Calculated properties

Q: What does HSE06+D3 give for triclinic C₁₈H₁₀Cl₂ (space group P1̄, no. 2) (at 3 GPa)?
A: The cell volume per atom is 9.1 A^3/atom.
As measured, C18H10Cl2 (P-1) at ambient pressure has a volume of 10.80 Å³/atom (293 K, diffraction).